{"formula": "trifluorochlorosilane (SiClF3)", "sg": "Cmc21", "case": "(221) surface plane", "xc": "r2SCAN+rVV10", "γ_surf [J m⁻²]": 0.1}
{"formula": "B2 NiAl", "sg": "Pm-3m", "xc": "r2SCAN", "shear modulus of elasticity [GPa]": 84, "Young's modulus [GPa]": 218, "measured": "shear modulus 76 GPa, Young's modulus 188 GPa (polycrystal, 298 K)"}
{"formula": "Cd2MnTe3", "sg": "I-4m2", "xc": "r2SCAN+rVV10", "volume per atom [Å3/atom]": 33}
{"formula": "Sc2TiO5", "sg": "Cmcm", "xc": "HSE06", "calculated minimum vertical gap between the valence and conduction bands [eV]": 5.01}
{"formula": "potassium formate (KHCO2)", "sg": "Cmcm", "xc": "HSE06", "calculated minimum vertical gap between the valence and conduction bands [eV]": 6.13}
{"formula": "SrAlSiN3", "sg": "Cc", "xc": "diffusion Monte Carlo on cohesion (with LDA's fixed nodes, against r2SCAN)", "ΔE_coh (DMC − DFT) [eV per atom]": -0.02}
{"formula": "A-site-ordered perovskite YCu3Cr4O12", "xc": "r2SCAN", "calculated minimum vertical gap between the valence and conduction bands [eV]": 0.42}
{"formula": "SrCoSbO5", "sg": "P21/c", "xc": "r2SCAN", "ρ_calc [g/cm³]": 5.61, "E_coh [eV per atom]": 4.81}